Computed values

Compound & Symmetry & System & Functional & Remark & Result & measured \\
\hline
C2 Ge1 Sn1 & R3m, rhombohedral & - & DFT-PBEsol & - & mean atomic volume 14.5 Å³ per atom & - \\
VSe (vanadium monoselenide) & P6$_3$/mmc, hexagonal & - & DFT (LDA) & - & density of states within about 0.2 eV of the Fermi energy 1.045 states/eV per atom; Fermi-surface average of v$_F$ 2.379 10⁵ m/s; spin polarisation of the electronic states near the Fermi level 44.27 %; largest on-site spin moment 1.962 μ_B & - \\
Ni1 Ru5 & P-3m1, trigonal & - & revPBE & - & density of states within about 0.4 eV of the Fermi energy 1.028 states/eV per atom & - \\
AgAl3 & C2/m & started as C2/m & PBE+D3(BJ) & doubtful: it includes the strain energy of another functional's geometry & formation energy from the elements 0.00 eV per atom & - \\
Hg1 Mg1 S2 & P-4m2, tetragonal & on the lattice of CdHgS2 & DFT-PBE & - & avg. NN distance r$_{NN}$ 2.553 angstrom; mean distance between the magnesium site and the 4 closest atoms 2.525 angstrom & - \\
Al1 La1 Se8 Ta2 & C2, monoclinic & - & DFT-r2SCAN & - & mean atomic volume 26.4 Å³ per atom & - \\
HfSiO$_4$ (hafnium orthosilicate) & F-43m, cubic & -3.6% uniaxial strain along [111], other dimensions held & PET-OMat-S (machine-learned potential) & - & energy relative to the unstrained structure 13.68 meV atom⁻¹; σ$_{uniaxial}$ (tensile > 0) -5.210 GPa & - \\
Re1 S4 V1 & - & sheet, -2% biaxial strain in its plane & DFT-r2SCAN & - & avg. NN distance r$_{NN}$ 2.331 angstrom; vertical distance between the top and bottom atoms 3.078 angstrom; minimum first-shell distance around V 2.322 angstrom; d$_{max}$ from V to its first coordination shell 2.331 angstrom & - \\
Ge2BiSb3Te8 & C222 & - & DFT-PBE & - & formation energy from the elements -0.02 eV per atom & - \\
Cd1 Mg1 Te3 Zn1 & P3m1, trigonal & - & GW (G0W0@PBE) & - & calculated bandgap energy 1.72 eV & - \\
H2 Nb1 Sc1 & Pmmm, orthorhombic & +2.4% uniaxial strain along [100], other dimensions held & DFT-PBE & - & lowest zone-center optical phonon frequency (negative if imaginary) 137.4 cm⁻¹ & - \\
Al5GaAs4Sb2 & P1 & +2% biaxial strain in the (100) plane & DFT-PBE & - & mean atomic volume 26.4 Å³ per atom & - \\
SnTe (tin monotelluride) & P-6m2, hexagonal & - & DFT (LDA) & - & density of states within about 0.2 eV of the Fermi energy 0.383 states/eV per atom; Fermi-surface average of v$_F$ 7.870 10⁵ m/s & - \\
tetragonal strontium zirconium oxide & I4/mcm, tetragonal & -2.4% biaxial strain in the (001) plane & rigid-ion Morse (force field) & - & mean atomic volume 13.6 Å³ per atom & unstrained SrZrO3 (Pnma): volume = 13.79 Å³/atom (diffraction) \\
C5 Si3 & P-43m, cubic & -0.75% biaxial strain in the (001) plane & Tersoff (force field) & - & energy relative to the unstrained structure 18.05 meV atom⁻¹; mean in-plane normal stress in the tension-positive convention -41.10 GPa & - \\
Hg5S3SeTe & R3m & - & Stillinger-Weber (force field) & - & mean atomic volume 27.2 Å³ per atom & - \\
Co1 Fe1 Pt1 & C2/m, monoclinic & +2% biaxial strain in the (100) plane & rSCAN & - & density of states within about 0.2 eV of the Fermi energy 0.763 states/eV per atom; spin polarisation of the electronic states near the Fermi level -64.50 %; largest on-site spin moment 3.062 μ_B & - \\
B2 In2 P3 Sb1 & Cmm2, orthorhombic & - & DFT-PBEsol & - & mean atomic volume 19.2 Å³ per atom & - \\
Hf2 O8 Ti1 Zr1 & Pmm2, orthorhombic & -1.5% uniaxial strain along [100] & PET-OMAD-S (machine-learned potential) & - & mean atomic volume 13.2 Å³ per atom & - \\
Hf1 Mn1 O6 Sr2 & P4/mmm, tetragonal & - & RPBE & not the ground state; doubtful & density of states within about 0.2 eV of the Fermi energy 0.146 states/eV per atom; spin polarisation of the electronic states near the Fermi level 73.93 % & - \\
sphalerite zinc telluride & - & - & B3PW91 & - & calculated minimum vertical band gap 2.544 eV & band gap = 2.26 eV (298 K) \\
Hf2ZrCN2 & C2 & Imm2 order & RPBE & - & density of states within about 0.4 eV of the Fermi energy 0.248 states/eV per atom & - \\
Ba3 Hf2 O9 Zr1 & P4/mmm, tetragonal & - & DFT-PBEsol & without LO-TO splitting & highest-frequency Γ mode without LO–TO splitting 728 cm⁻¹ & - \\
SiSe$_2$ (silicon diselenide) & P3$_1$21, trigonal & +1% biaxial strain in the (0001) plane, other dimensions held & RPBE & - & energy relative to the unstrained structure 1.204 meV atom⁻¹; mean in-plane normal stress in the tension-positive convention 0.433 GPa & - \\